Calculated properties

[r²SCAN] Sr2GaTaO6 (I4/m), N substituting for O (4-fold site), 1 in 18: net spin moment of the cell = 1 μB, largest spin moment on one atom = 0.623 μB
[r²SCAN] (11-20) PdSe surface (No. 194), 5.7 Å thin film: density of states within about 0.4 eV of the Fermi level = 0.564 states/eV per atom
[PBE] (11-20) RuIr surface (No. 187), 8.2 Å thin film: mean distance to the nearest neighbour = 2.591 Å, distance between the film's outermost nuclei = 6.587 Å, shortest distance between two atoms = 2.590 Å
[PBE] AsFeO3 (No. 160), titanium dopant on an arsenic site (TiAs), site fraction 1/6: mean distance from the doped site to its 3 nearest neighbours = 1.854 Å, change in volume per atom = 5.874 %
[PBEsol] auricupride (AuCu3): volume = 12.8 Å³/atom; vs experimental value: volume 13.08 Å³/atom (diffraction)
[PBEsol] FeSi-type RuSi (P213), (001) surface, 9.4 Å film: mean distance to the nearest neighbour = 2.398 Å, distance between the film's outermost nuclei = 7.744 Å, shortest distance between two atoms = 2.376 Å
[PET-MAD-S 1.6 (machine-learned potential)] Pd4S (No. 114): volume = 15.0 Å³/atom
[PET-OMat-S (machine-learned potential)] diamond-cubic Ge (Fd-3m), (001) surface, 17.3 Å film, hydrogen-capped: surface energy relative to the bulk and H2 molecules = 0.476 J/m²